Computed values

| crystal | space group | case | functional | remark | calculated smallest direct gap [eV] | observed |
|---|---|---|---|---|---|---|
| gurimite (Ba3V2O8) | - | - | DD-r2SCANH+SOC | - | 6.832 | band gap = 3.8 eV (powder, diffuse reflectance) |
| Sc3AlN4 | I4/mmm | at 10 GPa | HSE06 | - | 1.321 | - |
| tetragonal MgGa2SiN4 | I-42m, no. 121 | - | DD-r2SCANH | - | 5.104 | - |
| rhombohedral Ge3Sb2Se2Te4 | R3m, no. 160 | - | r2SCAN+rVV10 | doubtful: the gap is so narrow that the bands may be crossed or inverted | 0.206 | - |
| trigonal RbCdLaF6 | P312, no. 149 | - | r2SCANh | - | 6.793 | - |
| AlInO2 | I4mm | -2% uniaxial strain along [110] | HLE17 | - | 3.061 | - |
| Li3PTe4 | I-42m | - | LDA | - | 1.071 | - |
| orthorhombic GaScIn2N4 | Cmmm, no. 65 | - | evGW@r2SCAN | - | 1.839 | - |
| tetragonal Zn2GeTe4 | I-42m, no. 121 | - | r2SCAN | - | 1.266 | - |
| orthorhombic Cs2HgIBr3 | Immm, no. 71 | - | RS-DDH | - | 3.257 | - |
| Ca2TaNO3 | Cmcm | on the lattice of Sr2TaNO3 | SCAN | - | 1.275 | - |
| Cu3TaSe4 | P-43m | - | evGW@r2SCAN | - | 1.318 | - |
| monoclinic AlBiSe3 | C2/m, no. 12 | - | SCAN0 | - | 2.459 | - |
| CsAuBr6 | R-3 | - | HSE06 | - | 1.567 | - |
| orthorhombic In2Al2AsSb3 | Pmm2, no. 25 | - | HSE12s+SOC | - | 0.812 | - |
| monoclinic AgTaO3 | C2/m, no. 12 | - | HISS | - | 3.997 | - |